How well do first-principles methods describe C2H8AuClN4S2 (C2/c)?

Volume. Calculations give 12 Å³/atom with r2SCAN+rVV10. In the lab it is 12.55 Å³/atom (293 K, diffraction).